First-principles data

| Crystal | Symmetry | Case | experimental value | Method | Remark | Result |
|---|---|---|---|---|---|---|
| ordered Cu2Sn0.5Si0.5S3 | Cm | - | Cu2Sn0.5Si0.5S3 (alloy, Cc): band gap 1.4 eV | GAM | doubtful: the gap is so narrow that the bands may be crossed or inverted | calculated energy band gap 0.1 eV |
| ZnPbSSe | P63mc | - | - | SCAN | - | m_e* 0.97 m₀ |
| GaNiCo2 | P4/mmm | on the lattice of Pt2NiGa | - | r²SCAN | - | electronic density of states near the Fermi level (within about 0.2 eV) 0.745 states/eV per atom; mean Fermi velocity ⟨v_F⟩ 3.010 10⁵ m/s; spin polarisation in the vicinity of the Fermi level -46.15 %; modulus of rigidity (Hill average) 42.24 GPa; Hill-averaged Young's modulus 104.2 GPa; single-crystal elastic constant C11 106.3 GPa |
| C7H5NO5 | P-1 | -0.8% biaxial strain in the (100) plane | - | r2SCAN+rVV10 | - | calculated direct gap E_g,dir 2.686 eV |
| SiH8 | I-4m2 | at 0.5 GPa | - | PET-OMAD-S+D3(BJ) (machine-learned potential) | without LO-TO splitting | highest-frequency Γ mode without LO–TO splitting 4084 cm-1 |
| C16H28CuN2O2 | C2/c | - | volume 9.14 Å³/atom (173 K, diffraction) | r2SCAN+D4 | - | average volume per atom 9 Å3/atom |
| ordered Cd0.5Hg0.5S0.25Te0.75 | P3m1 | - | - | r2SCAN+D4+SOC | - | average volume per atom 32 Å3/atom |
| AgCu7 | P-6m2 | - | - | SevenNet-l3i5 (machine-learned potential) | - | ΔH_f 0.1 eV/atom |